First-principles data

| Crystal | Symmetry | Functional | Average volume per atom [Å³/atom] | experimental value |
|---|---|---|---|---|
| NiV4Ta | Cmmm, orthorhombic | PET-OMat-S (machine-learned potential) | 14 | - |
| LiFeHf2O6 | R3 | MACE-MPA-0 (machine-learned potential) | 12 | - |
| Al3Sc2SiGe | Cm, monoclinic | SevenNet-0 (machine-learned potential) | 18 | - |
| Ca2V2O7 (calcium pyrovanadate) | C2/m, monoclinic | hybrid DFT (HSE06) | 15 | - |
| SnAl2IBr5 | P1, triclinic | PET-OMAD-S+D3(BJ) (machine-learned potential) | 30 | - |
| Ga2S3 (digallium trisulfide) | Cmc21, orthorhombic | HSE06+D3 | 20 | Ga2S3 (Cc): volume 21.34 Å³/atom (294 K, diffraction) |
| InFe8 | C2/m, monoclinic | PET-OMat-S (machine-learned potential) | 13 | - |
| Pd3PtLa4 | Pmm2, orthorhombic | r²SCAN+rVV10 | 25 | - |
| Ti2MoWCo6Pt6 | I-42m | DFT-PBEsol | 13 | - |
| Ga3Na2KTe6 | C2/m, monoclinic | PET-MAD-S 1.6 (machine-learned potential) | 29 | - |
| Co4P4TeSe3 | Pc | DFT-PBEsol | 15 | - |
| HgZnPd2La | F222, orthorhombic | DFT (r2SCAN) | 21 | - |
| MoZrO5 | C2/c, monoclinic | CHGNet 0.3.0+D3(BJ) (machine-learned potential) | 16 | - |
| Sc8TeSe7 | C2/m, monoclinic | PET-MAD-S 1.6 (machine-learned potential) | 21 | - |
| PtNiSe4 | P1, triclinic | rVV10 | 20 | - |
| V5Se4 | I4/m, tetragonal | DFT-PBEsol | 15 | - |